DFT results

* In3GaSb2P2 (space group Cmm2): PBEsol bulk modulus K 55 GPa
* WMoTe4 (space group P2_1/m, no. 11): LDA calculated band-gap energy 0.00 eV
* Ag2InAlSe4 (space group I-4, no. 82), (100) face, 15.0 Å film: PBE+D3(BJ) (remark: doubtful: it includes the strain energy of another functional's geometry) surface formation energy 0.79 J/m²
* CdTeMoO6 (space group P-42_1m, no. 113): PBE+D3(BJ) volume per atom 14.1 A^3/atom; vs lab value: volume 14.05 Å³/atom (diffraction)